At the DFT (PBE) level, rhombohedral In2O3 (biaxially strained by -1% in the (0001) plane) (remark: doubtful) shows a mean high-frequency relative permittivity of 5.136 and a n∞ (orientational average) of 2.266. Measurements on unstrained In2O3 (Ia-3) find an electronic permittivity of 3.95 and a refractive index of 2.093 (at 589.3 nm, minimum-deviation prism).
At the DFT (PBE) level, ordered Si0.5Ge0.5 [#187] (biaxially strained by -0.8% in the (0001) plane) (remark: doubtful) shows a mean high-frequency relative permittivity of 14.26.
According to DFT (PBEsol), ordered Hg0.25Zn0.75S [#6] (under 6 GPa pressure) (remark: doubtful) has a mean high-frequency relative permittivity of 6.801 and a n∞ (orientational average) of 2.608.
According to DFT (PBEsol), wurtzite AlSb (remark: doubtful) has a mean high-frequency relative permittivity of 11.68 and a n∞ (orientational average) of 3.418. Experiment gives AlSb (F-43m) a refractive index of 3.5 (at the band-gap energy). Experiment gives AlSb (cubic, F-43m) an electronic permittivity of 10.
At the DFT (PBEsol) level, ordered Cd0.5Zn0.5Te [#156] (remark: doubtful) shows a mean high-frequency relative permittivity of 9.359 and a n∞ (orientational average) of 3.059.
At the DFT (PBE) level, O2PbSTi [#99] (under 10 GPa pressure) (remark: doubtful) shows a mean high-frequency relative permittivity of 10.05.
According to DFT-LDA, columbite O2Ti has a mean high-frequency relative permittivity of 7.531 and a n∞ (orientational average) of 2.744. In the lab, O2Ti (orthorhombic) shows a refractive index of 2.586 (293 K). In the lab, O2Ti (rutile, P42/mnm) shows an electronic permittivity of 7.37 (weighted mean over directions).
At the PBE+D3(BJ) level, CdS2Sn [#160] (uniaxially strained by +1.5% along [1-100]) (remark: doubtful) shows a mean high-frequency relative permittivity of 9.254 and a n∞ (orientational average) of 3.042.
At the DFT (PBEsol) level, alpha-ClCs [#221] shows a mean high-frequency relative permittivity of 2.974, a n∞ (orientational average) of 1.724 and an optical birefringence (extraordinary minus ordinary) of 0.000. Measurements on ClCs (Pm-3m) find an electronic permittivity of 2.6 and a refractive index of 1.6418 (cubic, at 589 nm, 298 K).
According to DFT (PBEsol), wurtzite ZnSe [P63mc] (remark: doubtful) has a mean high-frequency relative permittivity of 7.268. In experiments on ZnSe (F-43m), the electronic permittivity is 5.9.
According to DFT (PBEsol), wurtzite BeO [P63mc] (+1.2% biaxial strain in the (0001) plane) has a mean high-frequency relative permittivity of 3.127. In the lab, unstrained BeO (alpha, P63mc) shows an electronic permittivity of 3 (300 K, approximate).
According to PBE+D4, hawleyite (CdS) (biaxially strained by +3% in the (001) plane) (remark: doubtful) has a mean high-frequency relative permittivity of 6.343 and a n∞ (orientational average) of 2.518. Measurements on unstrained CdS (hawleyite, F-43m) find a refractive index of 2.5 (at 589 nm). Measurements on unstrained CdS (zincblende, F-43m) find an electronic permittivity of 5.27.
At the r2SCAN meta-GGA level, ordered Ge1.5Si1.5N4 [#174] shows a mean high-frequency relative permittivity of 4.449, a n∞ (orientational average) of 2.109 and an optical birefringence (extraordinary minus ordinary) of 0.021.
According to DFT (PBEsol), MgCdTe2 [P3m1] (remark: doubtful) has a mean high-frequency relative permittivity of 6.927 and a n∞ (orientational average) of 2.632.
At the DFT (PBEsol) level, CdZn3S2Se2 [R3m] (remark: doubtful) shows a mean high-frequency relative permittivity of 6.850 and a n∞ (orientational average) of 2.617.
According to DFT (PBE), zinc-blende BP has a mean high-frequency relative permittivity of 9.149, a n∞ (orientational average) of 3.025 and an optical birefringence (extraordinary minus ordinary) of 0.000. Experiment gives it an electronic permittivity of 8.2 (zinc-blende) and a refractive index of 3.1 (zincblende, 300 K).
At the DFT-LDA level, K2NbO6Ta [#225] shows a mean high-frequency relative permittivity of 6.179, a n∞ (orientational average) of 2.486 and an optical birefringence (extraordinary minus ordinary) of 0.000. Measurements on KTa0.5Nb0.5O3 (alloy) find a refractive index of 2.275 (film, at 488 nm).
At the DFT (PBE) level, GaAl2As3 [P3m1] (remark: doubtful) shows a mean high-frequency relative permittivity of 11.21 and a n∞ (orientational average) of 3.348.
According to DFT (PBE), willemite-II N4Si3 [#220] has a mean high-frequency relative permittivity of 4.665. When N4Si3 (amorphous) is measured, the electronic permittivity is 3.8.
At the DFT (PBE) level, Al3AsPSb [#44] (remark: doubtful) shows a mean high-frequency relative permittivity of 10.18 and a n∞ (orientational average) of 3.190.
At the DFT-LDA level, seifertite (O2Si) shows a mean high-frequency relative permittivity of 3.539 and a n∞ (orientational average) of 1.881. Experiment gives O2Si (amorphous) an electronic permittivity of 2.13 (293 K, square of refractive index). Experiment gives O2Si (amorphous, fused silica) a refractive index of 1.484 (at 313.2 nm).
At the DFT (PBE) level, layered LiCoO2 [R-3m] (+2% biaxial strain in the (0001) plane) (remark: doubtful) shows a mean high-frequency relative permittivity of 8.855 and a n∞ (orientational average) of 2.976.
According to DFT (PBE), alpha-cristobalite-like CO2 has a mean high-frequency relative permittivity of 3.256, a n∞ (orientational average) of 1.804 and an optical birefringence (extraordinary minus ordinary) of 0.005. In experiments on CO2 (cubic), the refractive index is 1.4 (at 589 nm, solid CO2).
At the DFT (PBEsol) level, Al4PSbAs2 [I-4] (+2.4% biaxial strain in the (001) plane) (remark: doubtful) shows a mean high-frequency relative permittivity of 10.29 and a n∞ (orientational average) of 3.207.
At the DFT (PBEsol) level, CdSSeZn [#25] (under 1 GPa pressure) (remark: doubtful) shows a mean high-frequency relative permittivity of 7.038 and a n∞ (orientational average) of 2.653.
According to DFT (PBEsol), Zn2SSe [R3m] (+2.4% uniaxial strain along [0001], other dimensions held) (remark: doubtful) has a mean high-frequency relative permittivity of 6.779 and a n∞ (orientational average) of 2.604.
According to DFT (PBE), NaCl-type MgSe has a mean high-frequency relative permittivity of 6.574, a n∞ (orientational average) of 2.564 and an optical birefringence (extraordinary minus ordinary) of 0.000. In the lab, it shows an electronic permittivity of 5.95 (rock-salt) and a refractive index of 2.44 (rock salt, at 589 nm).
At the PW91 level, 6H-CSi [#186] (12 GPa, starting geometry P63mc (variant 2)) shows a mean high-frequency relative permittivity of 6.915. When CSi (6H, P63mc) at ambient pressure is measured, the electronic permittivity is 6.7 (300 K).
At the DFT (PBE) level, AlAs shows a mean high-frequency relative permittivity of 9.538. In experiments on it, the electronic permittivity is 8.16.
At the DFT (PBEsol) level, CdS2SeZn2 [#119] (uniaxially strained by -1% along [100]) (remark: doubtful) shows a mean high-frequency relative permittivity of 6.703 and a n∞ (orientational average) of 2.589.
At the DFT (PBE) level, ordered In0.25Al0.75Sb [#25] (remark: doubtful) shows a mean high-frequency relative permittivity of 14.70 and a n∞ (orientational average) of 3.833.
At the r2SCAN+D4 level, BiBrO [#62] (biaxially strained by +2.25% in the (001) plane) shows a mean high-frequency relative permittivity of 5.594 and a n∞ (orientational average) of 2.365. As measured, BiBrO (layered BiBrO, P4/nmm) has a refractive index of 2.2 (nanostructure, at 1550 nm, in the basal plane, spectral ellipsometry).